DFT results

## anti-Ruddlesden-Popper Sr4P2O in I4/mmm
HSE06 hybrid DFT results
calculated E_gap: 1.93 eV

## L21 Ni₂HfGa
r2SCAN meta-GGA results
calculated E_gap: 0.00 eV

## triclinic GaC₅NH₅I₃ in P1̄, No. 2
HSE06 hybrid DFT results
calculated E_gap: 3.87 eV

## triclinic Hf1 Se12 Tc1 Ti1 Zr3 in P1, No. 1
HSE06 hybrid DFT results
calculated E_gap: 0.69 eV

## monoclinic BaSi₂O₅
r2SCAN meta-GGA results
calculated E_gap: 5.47 eV

## monoclinic Ca1 Hf1 Se6 Y2 in C2/m, No. 12
r2SCANh results
calculated E_gap: 2.20 eV

## kesterite Cu₂ZnGeS₄ in I4̄, No. 82
DD-r2SCANH with spin-orbit coupling results
calculated E_gap: 2.00 eV
measured: band gap 2.11 eV (10 K, optical transmission)

## orthorhombic Cu5 H2 Hf8 Pb2 in Cmmm, No. 65, spin polarization neglected
r2SCAN meta-GGA results
calculated E_gap: 0.00 eV

## chalcopyrite BeSnAs₂ in I4̄2d, No. 122
HSE06 hybrid DFT results
calculated E_gap: 1.33 eV

## orthorhombic Be2 Li2 O3 in Cmc2₁, No. 36
HSE06 hybrid DFT results
calculated E_gap: 8.13 eV

## brannerite CeTi₂O₆
HSE06 hybrid DFT results
calculated E_gap: 3.80 eV
measured: band gap 2.7 eV

## rhombohedral C1 F6 O2 Te1 in R3̄, No. 148
DD-r2SCANH with spin-orbit coupling results
calculated E_gap: 9.20 eV

## hexagonal B3 Ba2 C15 in P6₃/mmc, No. 194
r2SCAN meta-GGA results
calculated E_gap: 0.00 eV

## monoclinic Ba1 O6 Pd1 Te2 in C2/m, No. 12
r2SCANh results
calculated E_gap: 2.92 eV

## Ti2TaO2N in C2/m
r2SCAN meta-GGA results
calculated E_gap: 0.00 eV

## tetragonal F7 K1 Mg2 Na2 in I4/mmm, No. 139
HSE06 hybrid DFT results
calculated E_gap: 8.59 eV